Computed values

HSE06 gives HfIn2Br2I4 (C2/m) (-1.5% equibiaxial strain in (100)) a cell volume per atom of 39.5 Å³ per atom. rev-vdW-DF2 gives AgS2TaO7 (Cmcm) (+0.8% biaxial strain in the (100) plane) a cell volume per atom of 13.9 Å³ per atom. CAM-B3LYP+SOC gives LuTlTe2 (P63/mmc) (at the lattice parameters of CsLuTe2) an elastic stiffness coefficient c33 of 35.56 GPa, an elastic stiffness coefficient c44 of 4.00 GPa, a VRH Poisson's ratio of 0.272, a vL (polycrystal) of 2.138 km/s, a S-wave velocity of the polycrystalline material of 1.196 km/s and a Debye characteristic temperature from elastic data of 116.6 K. optB86b-vdW gives CoNbHfSi2 (C2/m) a D(E) averaged from about 0.2 eV below to about 0.2 eV above EF of 0.587 states/eV per atom. LDA predicts that CrMn2Si (I4/mmm) (remark: doubtful) has an elastic stiffness coefficient c13 of 229.0 GPa, an elastic stiffness coefficient c33 of 287.8 GPa, an elastic stiffness coefficient c44 of 70.71 GPa, a maximum spin magnetic moment on a single atom of 1.214 Bohr magnetons, a MCA energy (positive for easy-axis anisotropy) of 0.005 meV atom⁻¹ and a MAE per unit volume (positive for easy-axis anisotropy) of 0.068 MJ/m³. PBEsol predicts that CoIrHfSc (F-43m) (-1% equibiaxial strain in (110)) has a ρ_calc of 12.52 g/cm^3, an average nearest-neighbor distance ⟨dNN⟩ of 2.715 angstrom, a shortest center-to-vertex distance in the Co coordination polyhedron of 2.713 angstrom, a longest Co bond length in the first coordination shell of 2.755 angstrom and a relative change in the (110) interplanar spacing of 0.964 %. PBEsol predicts that Ba3Zn6Al3SiGe2 (C2) has a ρ_calc of 5.599 g/cm^3, an average nearest-neighbor distance ⟨dNN⟩ of 2.735 angstrom, a lattice parameter a of 6.152 angstrom, a lattice parameter b of 11.04 angstrom, a unit-cell edge length c of 9.686 angstrom and a β (conventional cell) of 107.5 °. rev-vdW-DF2 gives β-indium monoselenide (+1.12% [11-20]/[1-100] shear strain) a theoretical band-gap energy of 0.23 eV. In the lab, InSe (P63/mmc) shows a band gap of 1.34 eV (as the energy of the lowest free exciton, at 17 K, by optical absorption, on a single crystal). rev-vdW-DF2 predicts that PtHfTe4 (P1) has a cell volume per atom of 28.2 Å³ per atom. N12 gives CaSr2B2Se6 (C2/m) a cell volume per atom of 25.5 Å³ per atom. HSE06 predicts that TiLaSbO6 (P312) (remark: doubtful: it includes the strain energy of another functional's geometry) has an E_form of -2.76 eV per atom. r²SCAN predicts that AlPO4 (P6422) (-2% biaxial strain in the (0001) plane) (remark: doubtful) has a hole conductivity effective mass (directional harmonic mean) of 2.516 m₀. r²SCAN predicts that Nb5CN4 (R-3m) (at a pressure of 5 GPa) has a ΔV/V0 of -1.545 %. r2SCAN+rVV10 predicts that W3TaSe8 (P-6m2) (+0.8% equibiaxial strain in (0001)) has a theoretical band-gap energy of 0.00 eV. r²SCAN gives NiAs-type scandium monotelluride (+1.5% [1-100]/[11-20] shear strain) an average nearest-neighbor distance ⟨dNN⟩ of 2.948 angstrom, a shortest center-to-vertex distance in the Sc coordination polyhedron of 2.948 angstrom and a longest Sc bond length in the first coordination shell of 2.958 angstrom. PET-OMAD-S (machine-learned potential) predicts that MgTl2HfTe4 (P4/nbm) has a cell volume per atom of 31.4 Å³ per atom. LDA predicts that GeSbTe3 (P21/m) (+1.5% [010]/[100] shear strain) (remark: doubtful) has a D(E) averaged from about 0.2 eV below to about 0.2 eV above EF of 0.573 states/eV per atom. LDA gives CuAgPtCo (Pmm2) a cell volume per atom of 13.1 Å³ per atom. PET-OMat-S (machine-learned potential) gives CuFeHf4P2 (Pm) (remark: without LO-TO splitting) a highest-frequency Γ mode without LO–TO splitting of 345 cm^-1. r²SCAN predicts that Ni5CoO8 (F-43m) (+1% equibiaxial strain in (111)) (remark: doubtful: the cells may be in different spin or electronic states, so their differences needn't come from the stated change) has a D(E) averaged from about 0.4 eV below to about 0.4 eV above EF of 0.753 states/eV per atom, a spin polarisation near the Fermi level of 33.88 % and a maximum spin magnetic moment on a single atom of 2.355 Bohr magnetons. PET-OMat-S (machine-learned potential) gives CdAg2SiTe4 (Ama2) a G_Hill of 7.77 GPa, a Hill-averaged Young's modulus of 21.65 GPa, a max. Γ phonon freq. (computed cell) of 303.2 cm^-1, a relative energy E_rel (reference: I-42m ordering) of 82.45 meV atom⁻¹, a VRH Poisson's ratio of 0.392 and a vL (polycrystal) of 2.830 km/s. HSE06 predicts that As4GeS8 (F-43m) has a theoretical band-gap energy of 1.48 eV. HSE06 gives Ni5CoFeMn (Amm2) a net magnetization of 1.59 μB per atom. v2-sregTM gives MoVP2 (P63/mmc) a D(E) averaged from about 0.4 eV below to about 0.4 eV above EF of 0.515 states/eV per atom. r2SCAN+rVV10 predicts that 4H-tin(IV) sulfide has a theoretical band-gap energy of 1.57 eV. Experiment gives it a band gap of 2.22 eV (4-layer polytype, optical absorption). LDA predicts that ZnAu2GeS4 (Pmn21) (remark: doubtful) has a hole conductivity effective mass (directional harmonic mean) of 0.837 m₀. r²SCAN predicts that MnFeO3 (P21/m) (at a pressure of 8 GPa) has a cell volume per atom of 9.7 Å³ per atom. MACE-MPA-0 (machine-learned potential) predicts that Al4Ni2CuPt (Amm2) (remark: doubtful: it relaxed to a cell whose proportions differ from the given one's by over 8%) has a cell volume per atom of 13.0 Å³ per atom. LDA gives HfKS2 (R-3m) an elastic stiffness coefficient c13 of 45.08 GPa, an elastic stiffness coefficient c33 of 119.6 GPa, an elastic stiffness coefficient c44 of 50.36 GPa, a VRH Poisson's ratio of 0.244, a vL (polycrystal) of 4.784 km/s and a S-wave velocity of the polycrystalline material of 2.784 km/s. LDA (VWN) gives thulium oxysulfide (P-3m1) a D(E) averaged from about 0.2 eV below to about 0.2 eV above EF of 4.225 states/eV per atom, a spin polarisation near the Fermi level of -98.77 % and a maximum spin magnetic moment on a single atom of 1.755 Bohr magnetons. TM predicts that BiTi2 (I4/mmm) (at a pressure of 6 GPa) has a D(E) averaged from about 0.2 eV below to about 0.2 eV above EF of 1.172 states/eV per atom. MACE-MPA-0 (machine-learned potential) predicts that Sn2Hg2SeTe3 (C2/m) has a G_Hill of 12.32 GPa, a Hill-averaged Young's modulus of 33.26 GPa, a VRH Poisson's ratio of 0.349, a vL (polycrystal) of 2.632 km/s, a S-wave velocity of the polycrystalline material of 1.266 km/s and a Debye characteristic temperature from elastic data of 136.8 K.